At the DFT-r2SCAN level, orthorhombic YScS3(121) in Pnma, #62 (top layer S, then 2 S, S and S) shows a calculated gap at face of 2.14 eV.
According to DFT-r2SCAN, the (001) surface of TiAl3-type Pd3In in I4/mmm (ending in 2 Pd over PdIn) has a work function of 4.9 eV.
According to DFT-HSE06, the (010) surface of Ca2CrN3 in P-1 (ending in Ca over N, from the bulk band edges) (remark: The ionisation energy lies outside the usual range, so it may be wrong) has an ionization potential of 2.2 eV.
At the DFT-HSE06 level, V_{O} in dolomite-type CaSn(BO3)2 (remark: further charges may be stable) shows a transition level above valence band (+2/0) of 3.23 eV and a transition level below conduction band (+2/0) of 2.65 eV.
According to DFT-r2SCAN, L21 YAg2In(111) (top layer a half-occupied layer of Ag, then In) has a work function of 4.1 eV.
According to DFT-r2SCAN, tetragonal Sr2GaNbO6(100) in I4/m, #87 (top layer 2 O, then Sr2GaNbO2) has a surface energy of 1.4 J/m2.
At the r2SCAN with HSE06 band edges level, Pm_{Na} in monoclinic Na2BeSiO4 in P21/c, #14 (Wyckoff 4e, x = 0.0, y = 0.21, z = 0.11) (remark: further charges may be stable) shows a unpaired electrons outside 4f shells (charge +2) of 0.00 and a unpaired electrons outside 4f shells (charge +1) of 1.
At the DFT-HSE06 level, Hg_{In} in rhombohedral HgInAsSe in R3m, #160 shows a transition level above valence band (0/-1) of 0.02 eV and a transition level below conduction band (0/-1) of 0.18 eV.
Measurements on Ta4SiTe4 (Pbam) find a volume of 25.67 Å³/atom (diffraction). At the r2SCAN+rVV10 level, Ta4SiTe4 in Pbam shows a volume of 26 Å³/atom.
According to r2SCAN+rVV10 with HSE06 band edges, Br_{S} in orthorhombic Nb2PS10 in P21212, #18 (on the 4c site with fractional coordinates (0.19, 0.72, 0.07)) has a unpaired electrons (charge +1) of 0.00, a unpaired electrons (charge 0) of 1 and a unpaired electrons (charge -1) of 0.00.
At the DFT-r2SCAN level, Ga on Al's site next to Ga on Al's site in θ-Al2O3 in C2/m (remark: some electrons of Ga_Al–Ga_Al(-2) may be the host's own; the host may rearrange around Ga_Al–Ga_Al(-2)) shows a metastable transition level above valence band (-1/-2) of 5.64 eV.
According to DFT-HSE06, the (F_{O}–Ag_{Zn}) defect complex in zinc(II) oxide has a net spin moment (charge +1) of 1 μB and a net spin moment (charge 0) of 0 μB.